Formula  Symmetry  System  Theory  Remark  Result  measured
TaRu  P4/mmm  started as P4/mmm  r²SCAN  -  cell parameter a 3.049 Å; lattice parameter c 3.397 Å; density 14.83 g/cc; average nearest-neighbor distance 2.744 Å; d_min(Ru–any atom) 2.744 Å  a = 3.02, c = 3.37 Å (diffraction), density = 14.83 g/cm³ (L1_0)
Pb₂BiTaO₆  Pmna  -  r²SCAN  -  computed min. direct gap 0.253 eV  -
In₂AlAs₃  Pm  -2.4% [100] uniaxial strain  GGA-PBEsol  doubtful: the gap is so narrow that the bands may be inverted  electron effective mass 0.03 m_e  -
Mg₅ZnSe₆  R3  -  LDA  doubtful  lowest optical-branch frequency at the BZ center (negative for an imaginary mode) 48.42 cm^-1  -
CdCl₂  R3̄m  -  r2SCAN+D3(BJ)  -  lowest optical-branch frequency at the BZ center (negative for an imaginary mode) 137.1 cm^-1  -
YScInN3  P3m1  -  GGA-PBEsol  -  computed energy gap 1.1 eV  -
CaCo₂C₂O₇  R32  -  PBE+U  -  cell parameter a 4.942 Å; lattice parameter c 25.34 Å  -
HfO₂  P3₁21  -  HSEsol  -  computed min. direct gap 6.134 eV  HfO2 (monoclinic, P21/c): smallest direct gap = 5.61 eV (powder, 300 K, diffuse reflectance)
MgMnTe2  Cm  -  GGA-PBEsol  -  average volume per atom 31 A^3/atom  -
FeNbO4  Cmmm  no spin  GGA-PBEsol  doubtful  density of states N(E) averaged over approximately EF ± 0.4 eV 0.753 states/eV per atom; energy relative to the ferromagnetically initialized state 197.6 meV per Fe atom  -
TiPtS₄  P2/m  -  GW (G0W0 from PBE)  -  computed energy gap 1.0 eV  -
W₂Ta₂Ge₃Si₅  Pm  -  SCAN  -  computed energy gap 0.0 eV  -